Computed values

intermetallic BaZn2Sn (space group R-3m) by r2SCAN meta-GGA -> volume 27.3 Å³/atom
Ti4ZrMo3C4 (space group R3m) by GGA-PBEsol (remark: without LO-TO splitting) -> highest zone-center phonon frequency 699 cm-1
SiO2 (silica) (space group C2), uniaxial strain ∥ [100]: -0.75% by CHGNet 0.3.0 (machine-learned potential) -> energy relative to the unstrained cell 0.154 meV/atom, uniaxial stress, positive in tension -0.353 GPa
intermetallic Sc2GaAl3 (space group R-3m) by r2SCAN meta-GGA -> resistivity times mean free path, ρλ (along c) 14.11 10⁻¹⁶ Ω m²
Ir2Si (iridium silicide) (space group P-62m) by HSE06 hybrid DFT -> lowest optical phonon at the zone centre (negative if imaginary) -63.87 cm⁻¹
intermetallic Ag2CuSn (space group Imm2) by rSCAN -> density of states within about 0.2 eV of the Fermi level 0.242 states/eV per atom, mean Fermi velocity 9.688 10⁵ m/s
MgZnTe2 (magnesium zinc telluride) (space group P-4m2), uniaxial strain ∥ [001]: +1.2% by GGA-PBEsol (remark: without LO-TO splitting) -> highest zone-center phonon frequency 274 cm-1
monoclinic calcium carbide-II by GGA-PBEsol (remark: without LO-TO splitting) -> highest zone-center phonon frequency 1880 cm-1; vs measured: highest zone-centre phonon 1874 cm⁻¹ (powder, Raman)
Sc4La3BiO12 (scandium lanthanum bismuth oxide) (space group P1), -2% isotropic strain within the (001) plane by r2SCAN meta-GGA -> lattice constant a 5.629 Å, lattice constant b 5.632 Å, lattice constant c 10.08 Å, density 6.320 g/cm³, mean distance to the nearest neighbour 2.123 Å, shortest distance from O to its first shell of neighbours 2.022 Å
Sc2HfO2 (scandium hafnium oxide) (space group Immm), with the lattice vectors of Sc2HfN2 by MACE-MPA-0 (machine-learned potential) (remark: without LO-TO splitting) -> highest zone-center phonon frequency 393 cm-1
Hf2VMoGa2 (space group P-4m2) by GGA-PBEsol -> density of states within about 0.4 eV of the Fermi level 0.658 states/eV per atom, energy of mixing from HfVGa and HfMoGa in the P4/nmm structure -27.69 meV/atom
RbMgP (rubidium magnesium phosphide) (space group P4/nmm), with the lattice vectors of KMgP by M05 -> computed band gap 3.39 eV